Simulation summary

We ran r2SCAN+D3(BJ) on Pt3 Se8 Ta1 [No. 12] (at p = 2 GPa) and found that its lattice constant a is 22.52 Å, its lattice constant b is 3.664 Å, its lattice constant c is 6.356 Å, its density is 9.226 g/cm³, its mean distance to the nearest neighbour is 2.520 Å and its shortest distance from Se to its first shell of neighbours is 2.488 Å.

We ran PBEsol on Dy1 Pt1 Sb1 [No. 119] (under uniaxial strain of +2% in the [001] direction) and found that its lattice constant a is 4.592 Å, its lattice constant c is 6.689 Å, its density is 11.29 g/cm³, its mean distance to the nearest neighbour is 2.841 Å, its shortest distance from Pt to its first shell of neighbours is 2.841 Å and its longest distance from Pt to its first shell of neighbours is 2.841 Å.

When Ag2 O1 [No. 166] (+2.4% equibiaxial strain in (0001)) is calculated with r2SCAN, the lattice constant a is 3.222 Å, the lattice constant c is 29.14 Å, the density is 8.815 g/cm³, the mean distance to the nearest neighbour is 2.314 Å, the shortest distance from O to its first shell of neighbours is 2.293 Å and the longest distance from O to its first shell of neighbours is 2.355 Å. Measurements on unstrained Ag2 O1 (cubic, Pn-3m) find a density of 7.22 g/cm³ (298 K).

We ran r2SCAN on Al1 Cu1 O1 Te1 [No. 129] and found that its lattice constant a is 3.591 Å, its lattice constant c is 9.614 Å, its density is 6.273 g/cm³ and its mean distance to the nearest neighbour is 2.270 Å.

When C1 Cd1 F1 K1 O3 [No. 187] is calculated with r2SCAN, the lattice constant a is 5.052 Å, the lattice constant c is 4.436 Å, the density is 3.904 g/cm³ and the mean distance to the nearest neighbour is 1.763 Å. In the lab, C1 Cd1 F1 K1 O3 (P-6m2) shows a = 5.129, c = 4.428 Å (hexagonal KCaCO3F-type, 300 K, powder XRD).

We ran r2SCAN on Ge3 Si3 Sn4 [No. 44] and found that its lattice constant a is 4.197 Å, its lattice constant b is 4.218 Å, its lattice constant c is 29.91 Å, its density is 4.874 g/cm³, its mean distance to the nearest neighbour is 2.547 Å and its shortest distance from Si to its first shell of neighbours is 2.442 Å.

We ran r2SCAN+D3(BJ) on Ga2 O6 Si1 Zn1 [No. 187] and found that its lattice constant a is 3.126 Å, its lattice constant c is 12.21 Å, its density is 5.286 g/cm³, its mean distance to the nearest neighbour is 1.810 Å, its shortest distance from Zn to its first shell of neighbours is 1.805 Å and its longest distance from Zn to its first shell of neighbours is 1.805 Å.

When Ni1 Sc3 [No. 63] (-1.5% equibiaxial strain in (001)) is calculated with r2SCAN, the lattice constant a is 3.276 Å, the lattice constant b is 11.01 Å, the lattice constant c is 9.087 Å, the density is 3.923 g/cm³, the mean distance to the nearest neighbour is 2.586 Å and the shortest distance from Sc to its first shell of neighbours is 2.565 Å.

We ran HSE06+D3 on C₅H₄F₂OS₂ [No. 15] (+1% equibiaxial strain in (100)) and found that its lattice constant a is 13.83 Å, its lattice constant b is 7.875 Å, its lattice constant c is 7.393 Å, its density is 1.612 g/cm³, its mean distance to the nearest neighbour is 1.281 Å and its shortest distance from H to its first shell of neighbours is 1.087 Å.

When Ba6 Ni5 O15 [No. 155] is calculated with r2SCAN, the lattice constant a is 9.930 Å, the lattice constant c is 12.73 Å, the density is 6.218 g/cm³ and the mean distance to the nearest neighbour is 2.037 Å. Measurements on it find a = 9.889, c = 12.867 Å (single crystal, single-crystal X-ray diffraction).

We ran PBEsol on Ir3 Mo2 [No. 156] (at p = 12 GPa) and found that its lattice constant a is 2.715 Å, its lattice constant c is 22.05 Å, its density is 18.13 g/cm³, its mean distance to the nearest neighbour is 2.656 Å and its mean distance from the Ir site to its 12 nearest neighbours is 2.706 Å.

When Sc3Mn2IrSnGe2 [Amm2] (+1.5% uniaxial strain along [010]) is calculated with PBEsol, the lattice constant a is 4.069 Å, the lattice constant b is 11.57 Å, the lattice constant c is 6.538 Å, the density is 7.562 g/cm³, the mean distance to the nearest neighbour is 2.629 Å and the shortest distance from Ir to its first shell of neighbours is 2.567 Å.

We ran HSE06+D3 on C₇H₉N [No. 15] (at p = 1.5 GPa) and found that its lattice constant a is 12.60 Å, its lattice constant b is 6.057 Å, its lattice constant c is 9.060 Å, its density is 1.302 g/cm³, its mean distance to the nearest neighbour is 1.137 Å and its shortest distance from N to its first shell of neighbours is 1.329 Å.

When As2 Ba1 Mn1 O2 Sr1 Zn2 [No. 107] is calculated with r2SCAN, the lattice constant a is 4.180 Å, the lattice constant c is 19.12 Å, the density is 5.889 g/cm³, the mean distance to the nearest neighbour is 2.434 Å, the shortest distance from Sr to its first shell of neighbours is 2.621 Å and the longest distance from Sr to its first shell of neighbours is 2.621 Å.

We ran r2SCAN on Co1 Ir2 Mo1 [No. 40] and found that its lattice constant a is 4.333 Å, its lattice constant b is 9.416 Å, its lattice constant c is 5.379 Å, its density is 16.32 g/cm³, its mean distance to the nearest neighbour is 2.624 Å and its shortest distance from Mo to its first shell of neighbours is 2.604 Å.

When Au1 Ca1 In4 Ir1 Sr1 [No. 1] (+1% equibiaxial strain in (001)) is calculated with r2SCAN, the lattice constant a is 5.923 Å, the lattice constant b is 8.718 Å, the lattice constant c is 9.017 Å, the density is 8.380 g/cm³, the mean distance to the nearest neighbour is 2.850 Å and the shortest distance from Sr to its first shell of neighbours is 3.084 Å.

We ran r2SCAN on Mg1 Ni2 Sc3 [No. 123] and found that its lattice constant a is 3.184 Å, its lattice constant c is 10.85 Å, its density is 4.176 g/cm³ and its mean distance to the nearest neighbour is 2.786 Å.

When Cs2 F6 Pt1 [No. 164] is calculated with r2SCAN, the lattice constant a is 6.229 Å, the lattice constant c is 4.983 Å, the density is 5.701 g/cm³, the mean distance to the nearest neighbour is 2.219 Å, the shortest distance from Pt to its first shell of neighbours is 1.960 Å and the longest distance from Pt to its first shell of neighbours is 1.960 Å. As measured, Cs2 F6 Pt1 (P-3m1) has a = 6.225, c = 5.018 Å (298 K, powder X-ray diffraction).

When Hf3S4Te2 [P-3m1] is calculated with r2SCAN+D3(BJ), the lattice constant a is 3.722 Å, the lattice constant c is 18.66 Å, the density is 6.818 g/cm³ and the mean distance to the nearest neighbour is 2.611 Å.

We ran r2SCAN on In2Sn7 [P-31m] and found that its lattice constant a is 5.791 Å, its lattice constant c is 8.449 Å, its density is 7.178 g/cm³ and its mean distance to the nearest neighbour is 3.333 Å.

When trirutile-type MgTa₂O₆ (-3% equibiaxial strain in (001)) is calculated with HSE06, the lattice constant a is 4.581 Å, the lattice constant c is 9.373 Å, the density is 8.141 g/cm³, the mean distance to the nearest neighbour is 1.961 Å, the shortest distance from O to its first shell of neighbours is 1.946 Å and the longest distance from O to its first shell of neighbours is 2.093 Å. When unstrained MgTa2O6 (tetragonal, FeTa2O6 type, P42/mnm) is measured, a = 4.71, c = 9.2 Å.

We ran rev-vdW-DF2 on Bi2 O1 S2 [No. 129] (at p = 2 GPa) and found that its lattice constant a is 3.946 Å, its lattice constant c is 13.70 Å, its density is 7.754 g/cm³ and its mean distance to the nearest neighbour is 2.504 Å. When Bi2 O1 S2 (tetragonal layered, CeOBiS2 type, P4/nmm) at ambient pressure is measured, a = 3.961, c = 13.802 Å (300 K, synchrotron powder XRD).

We ran r2SCAN on In1 S1 Te1 [No. 14] and found that its lattice constant a is 7.183 Å, its lattice constant b is 5.327 Å, its lattice constant c is 8.814 Å, its density is 5.405 g/cm³, its mean distance to the nearest neighbour is 2.624 Å and its β of the conventional cell is 90.10 °.

When scheelite-type CaMoO4 [I41/a] is calculated with HSE06, the lattice constant a is 5.247 Å, the lattice constant c is 11.46 Å, the density is 4.210 g/cm³, the mean distance to the nearest neighbour is 1.881 Å, the shortest distance from Mo to its first shell of neighbours is 1.765 Å and the longest distance from Mo to its first shell of neighbours is 1.765 Å. Experimentally, it has a = 5.226, c = 11.43 Å (scheelite, 298 K, X-ray diffraction) and a density of 4.34 g/cm³ (powellite).

We ran HSE06 on Bi1 Cl6 Li2 Tl1 [No. 148] (at p = 1 GPa) and found that its lattice constant a is 6.561 Å, its lattice constant c is 22.61 Å, its density is 3.783 g/cm³, its mean distance to the nearest neighbour is 2.596 Å, its shortest distance from Tl to its first shell of neighbours is 3.171 Å and its longest distance from Tl to its first shell of neighbours is 3.171 Å.

We ran r2SCAN on InPSTe2 [Imm2] (at 0.5 GPa) and found that its lattice constant a is 3.987 Å, its lattice constant b is 5.708 Å, its lattice constant c is 23.91 Å, its density is 5.287 g/cm³, its mean distance to the nearest neighbour is 2.697 Å and its shortest distance from S to its first shell of neighbours is 2.611 Å.

We ran r2SCAN on Pb3 Se1 Te2 [No. 139] (at p = 3 GPa) and found that its lattice constant a is 4.459 Å, its lattice constant c is 18.86 Å, its density is 8.463 g/cm³, its mean distance to the nearest neighbour is 3.090 Å and its mean distance from the Pb site to its 6 nearest neighbours is 3.152 Å.

When chalcopyrite ZnGeAs₂ (at p = 2 GPa) is calculated with HSE06, the lattice constant a is 5.643 Å, the lattice constant c is 11.11 Å, the density is 5.405 g/cm³, the mean distance to the nearest neighbour is 2.425 Å, the shortest distance from Zn to its first shell of neighbours is 2.442 Å and the longest distance from Zn to its first shell of neighbours is 2.442 Å. As measured, ZnGeAs2 (I-42d) at ambient pressure has a density of 5.26 g/cm³ (298 K, pycnometry). As measured, ZnGeAs2 (chalcopyrite, I-42d) at ambient pressure has a = 5.672, c = 11.153 Å (298 K).

We ran r2SCAN on Ba2SrRu3O9 [R-3m] (at 6 GPa) and found that its lattice constant a is 5.604 Å, its lattice constant c is 21.29 Å, its density is 6.966 g/cm³, its mean distance to the nearest neighbour is 2.133 Å, its shortest distance from Sr to its first shell of neighbours is 2.802 Å and its longest distance from Sr to its first shell of neighbours is 2.830 Å.

We ran r2SCAN on Cu7 Ni2 Sn3 [No. 156] (at p = 5 GPa) and found that its lattice constant a is 4.206 Å, its lattice constant c is 10.37 Å, its density is 9.600 g/cm³, its mean distance to the nearest neighbour is 2.552 Å, its shortest distance from Sn to its first shell of neighbours is 2.533 Å and its longest distance from Sn to its first shell of neighbours is 3.055 Å.

When Cu2Sn2Te3 [P21/c] (at 1 GPa) is calculated with PBEsol, the lattice constant a is 6.522 Å, the lattice constant b is 8.643 Å, the lattice constant c is 6.999 Å, the density is 7.491 g/cm³, the mean distance to the nearest neighbour is 2.691 Å and the shortest distance from Cu to its first shell of neighbours is 2.615 Å.

We ran HSE06+D3 on C1 O2 [No. 136] (initial symmetry P42/mnm) (remark: doubtful: two programs disagree under rVV10) and found that its lattice constant a is 4.346 Å.